First-principles data

| crystal | space group | theory | result | experimental value |
|---|---|---|---|---|
| orthorhombic Cs2AgVS4 | Fddd, no. 70 | BEEF-vdW | unit cell dimension a 5.952 Å; cell parameter along the b axis 14.433 Å; unit-cell parameter c 24.962 Å | a = 5.846, b = 13.943, c = 24.241 Å (diffraction, on the paper's own axes) |
| zincblende zinc monosulfide | - | MS2 | isotropic shear modulus 35.1 GPa; E_iso 91.8 GPa; ν_iso 0.308; elastic stiffness coefficient c11 108 GPa; elastic stiffness coefficient c12 65.7 GPa; elastic stiffness coefficient c13 65.7 GPa | shear modulus = 33 GPa (cubic, polycrystal, 293 K, isotropic average from single-crystal data), Young's modulus = 74.5 GPa (Cleartran grade), Poisson's ratio = 0.32 (β), C11 = 98.1 GPa (zinc blende), C12 = 62.7 GPa (zinc blende) |